Simulation summary

LiScAlNbO6 [Pm] was studied in DFT (r2SCAN) (remark: doubtful), where its direction-averaged hole mass mh (harmonic mean) equals 4.000 mₑ.
Ni2SeO4 [P4_122] was studied in PBE+U, where its formation energy equals -1.1 eV per atom.
Within DFT (PBE), SiSn [P-3m1] (remark: doubtful: it includes the strain energy of another functional's geometry) is found to have a formation energy of 0.3 eV per atom.
Within MEAM (force field), Pb [Fm-3m] (at 1 GPa) is found to have a volume per atom of 30 Å³ per atom. As measured, Pb (Fm-3m) at ambient pressure has a volume of 30.32 Å³/atom (diffraction).
Within DFT (LDA), V2Si3C3Sn2 [P3m1] is found to have a calculated E_gap of 0.0 eV.
Within PET-OMat-S (machine-learned potential), fluorite-type SnO2 is found to have a volume per atom of 11 Å³ per atom. Measurements on SnO2 (P42/mnm) find a volume of 11.91 Å³/atom (diffraction).
Within PET-OMat-S (machine-learned potential), WNiAl10 [P312] is found to have a Hill shear modulus of 48.99 GPa, a Hill-averaged Young's modulus of 128.1 GPa, an elastic stiffness constant C11 of 178.5 GPa, an elastic stiffness constant C12 of 74.03 GPa, an elastic stiffness constant C13 of 71.09 GPa and an elastic stiffness constant C33 of 208.8 GPa.
Ga3AlAs4 [P3m1] was studied in GW (G0W0 from PBE), where its calculated E_gap equals 1.4 eV. In the lab, Ga0.75Al0.25As (alloy, F-43m) shows a band gap of 1.81 eV (film, 300 K, direct, reflectivity).
Na2Li3MnO4 [Aea2] was studied in DFT (r2SCAN), where its max. atomic spin moment ms equals 3.580 μ_B.
Within DFT (PBE), Fe2CoPt2Ru3 [Pmm2] (in the unit cell of Fe2CoPt2Ni3) is found to have a magnetic moment of 0.7 μB/atom.
Zn2Ta2CrO8 [C2/c] was studied in PBE+U, where its magnetic moment equals 0.0 μB/atom.
Within DFT (PBE), SnGe5 [Imm2] is found to have a DOS near EF (about ±0.2 eV) of 0.030 states/eV per atom.
Within DFT (PBEsol), InLiS [P4/mmm] is found to have a B0 of 37 GPa.
Within PBE+D3, NaInCl4 [C2/m] is found to have a formation energy of -1.5 eV per atom.
Within GFN1-xTB (tight binding), Al4P3As [Cm] is found to have a volume per atom of 21 Å³ per atom.
Within PET-OMat-S+D3(BJ) (machine-learned potential), ScCuTe2 [P3m1] (+1% uniaxial strain along [11-20]) is found to have an E(ε) − E(0) of 0.448 meV per atom and a stress along the uniaxial loading direction (positive for tension) of 0.589 GPa.